Simulation summary

Ti₂Nb₅ (C2/m), -1% equibiaxial strain in (001) by DFT-PBE -> volume 17.7 Å³/atom
CuNi3Sn2Bi (Cm), +2% uniaxial strain along [001] by DFT-PBEsol -> volume 16.9 Å³/atom
HfZrTiSe6 (P3m1) by DFT-r2SCAN -> volume 21.5 Å³/atom
In₅GaAs₆ (Pm), +0.75% equibiaxial strain in (010) by PET-OMAD-S (machine-learned potential) -> volume 27.6 Å³/atom
MnFe3Ni4 (P2/m), -1.5% biaxial strain in the (001) plane by MEAM (force field) -> volume 11.3 Å³/atom
Ta₆AuPd (Pm-3) by EAM (force field) -> volume 18.6 Å³/atom
ZrMoSi₄ (P2) by DFT (LDA) -> volume 14.4 Å³/atom
WAs2 (P63/mmc) by PBEsol+SOC -> volume 19.0 Å³/atom
Rb₂AgMnF₆ (Fm-3m), -1.6% strain applied along the [111] axis by PET-OMat-S (machine-learned potential) -> volume 16.7 Å³/atom
TaVO5 (P21/m), +2.4% biaxial strain in the (001) plane by PET-OMAD-S+D3(BJ) (machine-learned potential) -> volume 11.7 Å³/atom; vs lab value: unstrained TaVO5 (Pnma): volume = 16.19 Å³/atom (diffraction)
CaNiSi₂O₆ (C2/c), +1% strain applied along the [001] axis by rigid-ion Morse (force field) -> volume 11.2 Å³/atom; vs lab value: unstrained CaNiSi2O6 (C2/c): volume = 10.88 Å³/atom (diffraction)
aluminum chloride (AlCl₃) (P321) by DFT-PBE -> volume 22.2 Å³/atom; vs lab value: AlCl3 (C2/m): volume = 22.09 Å³/atom (diffraction)
monoclinic molybdenum ditelluride by rev-vdW-DF2 -> volume 25.5 Å³/atom; vs lab value: MoTe2 (P63/mmc): volume = 24.96 Å³/atom (diffraction)
In4N3Sb (P3m1) by DFT-PBE -> volume 20.4 Å³/atom
wurtzite aluminum antimonide (P6₃mc) by PET-OMat-S (machine-learned potential) -> volume 30.2 Å³/atom; vs lab value: AlSb (F-43m): volume = 28.86 Å³/atom (diffraction)
fluorite-type cobalt disilicide, +1.6% equibiaxial strain in (001) by PET-MAD-S 1.6 (machine-learned potential) -> volume 12.6 Å³/atom; vs lab value: unstrained CoSi2 (Fm-3m): volume = 12.87 Å³/atom (diffraction)
ordered CdSe₀.₅Te₀.₅ (R3m), +1% equibiaxial strain in (0001) by DFT-PBE -> volume 33.3 Å³/atom
ordered Ta₀.₅Nb₀.₅O₂ (P2₁/c), +3% strain applied along the [100] axis by SevenNet-0 (machine-learned potential) -> volume 12.2 Å³/atom
ZrTiSi2 (Pmc21) by DFT-PBEsol -> volume 16.0 Å³/atom
cubic Sr2Si (Fm-3m) by r2SCAN+D3(BJ) -> volume 36.4 Å³/atom; vs lab value: Sr2Si (Pnma): volume = 33.35 Å³/atom (diffraction)
WMoS₃Se (P3m1) by PBE+D3(BJ) -> volume 17.9 Å³/atom
LiCl (P63mc), at 4 GPa by DFT-r2SCAN -> volume 18.3 Å³/atom; vs lab value: LiCl (Fm-3m) at ambient pressure: volume = 17.00 Å³/atom (diffraction)
InGaS2 (P63mc) by DFT (LDA) -> volume 22.7 Å³/atom
SnZn₂O₃ (C2) by SevenNet-l3i5 (machine-learned potential) -> volume 14.5 Å³/atom
RuCo (Pm-3m) by DFT-PBEsol -> volume 12.0 Å³/atom
InGa₂Bi₃ (P3m1), +0.8% equibiaxial strain in (0001) by DFT-PBE -> volume 35.9 Å³/atom
Zn2GaSi (Fm-3m), at 8 GPa by DFT-PBE -> volume 15.2 Å³/atom
W₅Ta (Cmmm) by EAM (force field) -> volume 16.1 Å³/atom
ordered Ta₀.₅Nb₀.₅C (P-6m2) by PET-OMAD-S (machine-learned potential) -> volume 10.9 Å³/atom
rhodium(III) sulfide (Rh₂S₃) (R-3c), under 6 GPa pressure by vdW-DF -> volume 16.9 Å³/atom; vs lab value: Rh2S3 (Pbcn) at ambient pressure: volume = 15.54 Å³/atom (diffraction)
Ga₂AlInO₆ (R3) by PET-OMat-S (machine-learned potential) -> volume 10.4 Å³/atom
lithium hexachloroniobate (LiNbCl₆) (R-3), -2.4% strain applied along the [0001] axis by DFT-PBEsol -> volume 22.7 Å³/atom